First-principles data

HSE run on monoclinic Ag2HgSiS3Te(010) slab (Cm, No. 8), 7.9 Å film finished: calculated minimum vertical band gap = 2.354 eV
BLYP run on trigonal GaPbIO6(11-20) slab (P312, No. 149), 10.3 Å film finished: calculated minimum vertical band gap = 2.252 eV
SG4 run on orthorhombic SrCaHgAs2(100) slab (Cmc2_1, No. 36), 8.7 Å film finished: calculated minimum vertical band gap = 0.591 eV
HSEsol run on WMoS4 (Cmm2), sheet, 4 layers finished: calculated minimum vertical band gap = 2.159 eV; vs measured: bulk WMoS4 (alloy, P63/mmc): smallest direct gap = 1.92 eV (80 K, reflectance)
HSE run on rhombohedral ordered In0.8Ga0.2As0.2Sb0.8(11-20) slab (R3m, No. 160), 9.0 Å film finished: calculated minimum vertical band gap = 1.291 eV
revTPSS run on GaAlN2 (Pna21) finished: calculated minimum vertical band gap = 2.974 eV
GGA-PBEsol run on SiGe (Pnnm) finished: calculated minimum vertical band gap = 0.587 eV
HSE run on orthorhombic sodium peroxide(010) slab (Immm, No. 71), 9.7 Å film finished: calculated minimum vertical band gap = 3.021 eV
vdW-DF3-opt2 run on cubic Cs2KRhF6(110) slab (Fm-3m, No. 225), 12.7 Å film finished: calculated minimum vertical band gap = 1.789 eV
GGA-PBEsol run on orthorhombic CdHg2S3 (Cmc2_1, No. 36) (remark: doubtful: the gap is so narrow that the bands may be crossed or inverted) finished: calculated minimum vertical band gap = 0.035 eV
HSE run on orthorhombic Ba2MgBi2(100) slab (Cmc2_1, No. 36), 9.9 Å film finished: calculated minimum vertical band gap = 0.801 eV
WC run on tetragonal LiTlSe2(110) slab (I-42d, No. 122), 10.5 Å film finished: calculated minimum vertical band gap = 1.224 eV
r2SCAN+rVV10 run on tetragonal K2LiScCl6(100) slab (I4/m, No. 87), 10.3 Å film finished: calculated minimum vertical band gap = 3.561 eV
HSE run on orthorhombic BaCu2Te2(010) slab (Pnma, No. 62), 6.6 Å film finished: calculated minimum vertical band gap = 1.713 eV
HSE run on trigonal Li2CeN2(10-11) slab (P-3m1, No. 164), 10.7 Å film finished: calculated minimum vertical band gap = 2.766 eV
GGA-PBEsol run on monoclinic ordered Cs0.2K0.8H (C2/m, No. 12) finished: calculated minimum vertical band gap = 2.782 eV